GeSiO₄ (Cmmm), on the lattice of SnSiO4
functional: GW (G0W0@PBEsol)
calculated minimum direct energy gap: 2.952 eV

NaHP₂O₆ (R32)
functional: PBEsol
calculated minimum direct energy gap: 1.964 eV

W₂S₃Se (P3m1), at 4.5 GPa
functional: PBEsol0
calculated minimum direct energy gap: 2.682 eV

BN, sheet, +2.4% biaxial strain in its plane
functional: HSE06
calculated minimum direct energy gap: 5.927 eV

ScGaN2 (P-4m2)
functional: PBEsol
calculated minimum direct energy gap: 2.759 eV

Al₆P₅As (C222)
functional: HSE06@PBE
calculated minimum direct energy gap: 2.231 eV

PbAl₂HfO₆ (P4/mmm)
functional: TPSS
calculated minimum direct energy gap: 3.053 eV

A-type Y₂O₃ (P3̄m1), +3% shear strain between [11-20] and [0001]
functional: HSE06@PBE
calculated minimum direct energy gap: 6.334 eV
experiment: unstrained Y2O3 (Ia-3): band gap 5.6 eV (approximate value)

ZrHfO₄ (P4̄m2), -1% biaxial strain in the (001) plane
functional: GW (G0W0@PBE)
calculated minimum direct energy gap: 6.026 eV

BaSrZr₂O₆ (Amm2), -1.5% biaxial strain in the (100) plane
functional: SCAN
calculated minimum direct energy gap: 4.045 eV

SrAl₂HfO₆ (Imm2), on the lattice of SrAl2TiO6
functional: PBE+U
calculated minimum direct energy gap: 4.014 eV

Ti₂SnO₆ (C222), on the lattice of Ti2GeO6
functional: HSE06
calculated minimum direct energy gap: 5.379 eV

AlYO₃ (P3m1), +2% biaxial strain in the (0001) plane, other dimensions held
functional: GW (G0W0@PBE)
calculated minimum direct energy gap: 4.252 eV

cubic CdO₂ (Pa3̄)
functional: HSE06@PBE
calculated minimum direct energy gap: 3.096 eV

WMoTe₄, atomically thin sheet
functional: PBE
calculated minimum direct energy gap: 1.171 eV

PbSnO₃ (I4/m), -3% biaxial strain in the (001) plane
functional: PBEsol
calculated minimum direct energy gap: 1.676 eV
experiment: unstrained PbSnO3 (Fd-3m): band gap 2.8 eV (powder, UV-vis diffuse reflectance)

KNaAl₂Te₄ (I422)
functional: GW (G0W0@PBE)
calculated minimum direct energy gap: 2.527 eV

LaYSc2O6 (Cm), +2.25% uniaxial strain along [100]
functional: GW (G0W0@PBE)
calculated minimum direct energy gap: 5.080 eV

Ba₂ZrTiO₆ (Fm3̄m), started as R3m
functional: HSEsol
calculated minimum direct energy gap: 3.794 eV

Ga₂Al₃As₅ (C2)
functional: PBE+D3
calculated minimum direct energy gap: 1.403 eV

Ta₂O₅ (Cmmm), +1% biaxial strain in the (100) plane
functional: HSE06@PBE
calculated minimum direct energy gap: 4.467 eV
experiment: unstrained Ta2O5 (Amm2): band gap 4.0 eV (powder, diffuse reflectance)

Ba2HfZrO6 (P4/mmm), on the lattice of Sr2HfZrO6
functional: r²SCAN
calculated minimum direct energy gap: 4.080 eV

PbZrO3 (Amm2), +1% biaxial strain in the (001) plane
functional: LDA
calculated minimum direct energy gap: 2.771 eV

In₂AlN₃ (P3̄m1), at 8 GPa
functional: HSE06@PBE
calculated minimum direct energy gap: 2.486 eV

GaAlSb₂ (P3m1)
functional: GW (G0W0@PBE)
calculated minimum direct energy gap: 0.737 eV

tetragonal BaTiO₃
functional: GW (G0W0@PBE)
calculated minimum direct energy gap: 3.722 eV
experiment: smallest direct gap 3.13 eV (tetragonal, single crystal, 298 K, from k^2 extrapolation, optical absorption edge)

LuTaO4 (P-4m2), at 3 GPa
functional: PBE0@PBE
calculated minimum direct energy gap: 5.709 eV

Sr₃GeSe₄ (Pm3̄m)
functional: revPBE
calculated minimum direct energy gap: 1.140 eV

cubic BaSnO₃ (Pm3̄m), -0.75% uniaxial strain along [110]
functional: PBEsol
calculated minimum direct energy gap: 1.366 eV
experiment: unstrained BaSnO3 (Pm-3m): smallest direct gap 3.5 eV (single crystal, onset of direct absorption, approximate, ellipsometry)

GeBi₃SbTe₇ (P3m1), -2.25% biaxial strain in the (0001) plane
functional: HSE06@PBE
calculated minimum direct energy gap: 0.723 eV

Ga₂SeS (R3m), at 6 GPa
functional: LDA
calculated minimum direct energy gap: 1.071 eV

MgCdZn₂Si₂O₈ (C2), -1% biaxial strain in the (010) plane
functional: r²SCAN
calculated minimum direct energy gap: 3.331 eV